Formula & Symmetry & System & measured & Theory & Remark & Result \\
\hline
LaLuO$_3$ & R-3c & - & - & PBEsol & - & energy of formation -3.53 eV/atom \\
Al$_2$AsSb & Pmn2$_1$ & fixed Ga$_2$AsSb cell & - & r2SCAN & - & lowest optical phonon at the zone centre (negative if imaginary) 65.12 cm⁻¹ \\
MgNiFe4O8 & F-43m & - & - & PBEsol & - & density 5.513 g/cm³; mean distance to the nearest neighbour 1.915 Å; lattice constant a 8.059 Å; mean distance from the Fe site to its 6 nearest neighbours 1.918 Å \\
Cs$_2$Sn$_4$Cl$_5$Br$_5$ & Cm & - & - & PBEsol & - & theoretical smallest direct gap 2.990 eV \\
Cs$_3$FBr$_2$ & P-6m2 & - & - & PET-MAD-S 1.6 (machine-learned potential) & without LO-TO splitting & top optical phonon 156 cm-1 \\
ZrTiSe4 & I-4m2 & - & ZrTiSe4 (P2/m): volume 23.13 Å³/atom (diffraction) & LDA & - & volume 23.1 Å³/atom \\
rhombohedral GeTe & - & 4.5 GPa & GeTe (R3m) at ambient pressure: highest zone-centre phonon 123 cm⁻¹ (Raman) & SevenNet-l3i5 (machine-learned potential) & without LO-TO splitting & top optical phonon 47 cm-1 \\
BaTiO3 & Amm2 & +1% biaxial strain in the (010) plane & - & PBEsol & - & energy relative to the unstrained cell 2.290 meV/atom; mean in-plane stress, positive in tension 3.080 GPa \\
PbSnO3 & P4mm & - & PbSnO3 (Fd-3m): band gap 2.8 eV (powder, UV-vis diffuse reflectance) & GW (G0W0 from PBEsol) & - & theoretical band gap 2.64 eV \\
Co$_3$SSe$_2$ & P4/nmm & - & - & rev-vdW-DF2 & - & volume 16.8 Å³/atom \\
CeVO$_3$ & Pm-3m & - & - & TPSS & - & theoretical band gap 0.00 eV \\
InGaN2 & P-4m2 & - & - & SevenNet-0 (machine-learned potential) & - & volume 13.8 Å³/atom \\
InNbO$_4$ & P-4m2 & - & - & PBEsol & - & energy of formation -2.25 eV/atom \\
Ca$_3$Ag$_3$PAs$_2$ & P-6 & (0001) in-plane biaxial strain of +2.4% & - & r²SCAN+D3(BJ)-ATM & - & energy relative to the unstrained cell 9.361 meV/atom; mean in-plane stress, positive in tension 2.950 GPa \\
CuAu-ordered AlGaN2 & P-4m2 & - & - & PBE & - & lowest optical phonon at the zone centre (negative if imaginary) 249.9 cm⁻¹ \\
alpha-CsSO$_2$F & - & biaxially strained by -3% in the (001) plane, cell otherwise fixed & - & PBE0@PBE & - & theoretical smallest direct gap 7.003 eV \\